First-principles data

Crystal, Space group, Case, lab value, Method, Remark, Result
tetragonal hafnium dioxide, P42/nmc, -, HfO2 (P21/c): highest zone-centre phonon 773 cm⁻¹ (Raman scattering), HSE, without LO-TO splitting, maximum zone-center phonon frequency (no LO-TO splitting) 676 cm-1
orthorhombic NbMo4Si, Amm2, -, -, HISS, -, calculated bandgap 0.00 eV
rhombohedral Cs3Au3P2, R-3m, +2.25% strain applied along the [11-20] axis, -, rev-vdW-DF2, without LO-TO splitting, maximum zone-center phonon frequency (no LO-TO splitting) 303 cm-1
triclinic Ag4TiGeS6, P1, -, -, LDA, doubtful: it includes the strain energy of another functional's geometry, formation energy -0.45 eV atom⁻¹